DFT results

Calculations on TaPt in Pm-3m, cubic with PBEsol yield a volume of 16.6 Å³/atom. With EAM (force field), we obtain for Co2Pd2Ni3 in Imm2, orthorhombic a shear modulus (Hill average) of 53.63 GPa, a Young's modulus (Hill average) of 144.7 GPa, a Poisson's ratio (Hill average) of 0.349, a longitudinal speed of sound in a polycrystal of 4.857 km/s, a transverse speed of sound in a polycrystal of 2.341 km/s and an elastic Debye temperature of 339.5 K. With PBEsol, we obtain for Li7TaO6 in R3 (+0.5% biaxial strain in the (10-10) plane) a volume of 9.2 Å³/atom. With rVV10, we obtain for CH7Ga3O in P-1, triclinic a lattice constant a of 6.465 Å, a lattice constant b of 6.816 Å, a lattice constant c of 8.597 Å, a density of 2.335 g/cm³, a mean distance to the nearest neighbour of 1.506 Å and a shortest distance from Ga to its first shell of neighbours of 1.553 Å. With r²SCAN, we obtain for Co2PtAl4 in R-3m, rhombohedral a bulk modulus of 166 GPa. With r2SCAN+D3(BJ), we obtain for P4S9 in P21/c, monoclinic ([100] axis strained uniaxially by +2%) a longest distance from S to its first shell of neighbours of 2.117 Å. With BLYP, we obtain for zinc-blende MgTe (+0.5% isotropic strain within the (110) plane) a volume of 36.4 Å³/atom. Measurements on unstrained MgTe (P63mc) find a volume of 32.42 Å³/atom (diffraction). With PBEsol, we obtain for Zr4Rh4SbAs3 in P-43m, cubic ([001] axis strained uniaxially by -0.75%) a theoretical band gap of 1.16 eV. With PET-OMAD-S+D3(BJ) (machine-learned potential), we obtain for KZnBi in P4/nmm an energy of formation of -0.25 eV/atom. Calculations on YZnPb in P63/mmc (-2.25% biaxial strain in the (11-20) plane) with r2SCAN+rVV10+SOC yield a density of states within about 0.4 eV of the Fermi level of 0.170 states/eV per atom, an energy relative to the unstrained cell of 10.02 meV/atom and a mean in-plane stress, positive in tension of -3.146 GPa. Calculations on Rb3AlF6 in I4/mmm with PET-MAD-S 1.6 (machine-learned potential) yield an elastic constant C11 of 59.43 GPa, an elastic constant C12 of 5.81 GPa, an elastic constant C13 of 31.35 GPa, an elastic constant C33 of 99.45 GPa and an elastic constant C44 of 12.28 GPa. With r2SCAN+D3(BJ), we obtain for ScHI2 in R3m, rhombohedral a volume of 23.7 Å³/atom.